Calculated properties

formula; space group; system; theory; volume [Å³/atom]; lab value
Ba₃RuTi₂O₉; P4/mmm; -; SevenNet-0 (machine-learned potential); 13.2; -
cubic MoC; Fm-3m; -; LDA; 10.1; -
Mo₃CrN₄; C2/m; uniaxial [0001] strain of +0.5%; PBEsol; 9.4; -
aluminum antimonide; Immm; -; PBE; 23.2; AlSb (F-43m): volume 28.86 Å³/atom (diffraction)